Calculated properties

crystal & symmetry & case & measured & method & remark & result \\
\hline
Al$_3$As$_6$GaIn$_2$ & C2/m & neutral vacancy on the In sublattice, relative to the pure elements, supercell of 36 atoms & - & r2SCAN+rVV10 & - & formation energy 1.17 eV \\
LiNi2Tl & P63/mmc & Ag substituting for Li, 1 in 6 & - & GGA-PBEsol & - & substitution energy 0.74 eV \\
(010) Co$_2$Fe$_3$Ni surface & Cmmm & thickness t = 11.7 Å & - & GGA-PBE & - & mean distance to the nearest neighbour 2.431 Å; distance between the film's outermost nuclei 9.898 Å; shortest distance between two atoms 2.360 Å \\
(111) La$_3$Mg surface & Pm$\bar{3}$m & thickness t = 14.5 Å & - & GGA-PBEsol & doubtful & density of states within about 0.2 eV of the Fermi level 1.397 states/eV per atom \\
ClLi & - & slab cut parallel to the (110) plane, t ≈ 7 Å, outermost Li atoms replaced with Ag & - & GGA-PBE & - & calculated band gap 2.03 eV \\
(110) BaCa$_8$Sr surface & P4/m & thickness t = 18.6 Å & - & LDA & - & work function 1.61 eV \\
M'-O$_4$TaY & - & - & volume = 12.25 Å³/atom (diffraction) & GGA-PBEsol & - & volume 12.1 Å³ per atom \\
(111) bcc Fe surface & Im$\bar{3}$m & thickness t = 9.8 Å & work function = 4.81 eV (bcc, single crystal, (111) face, photoemission) & GGA-PBE & - & work function 3.94 eV \\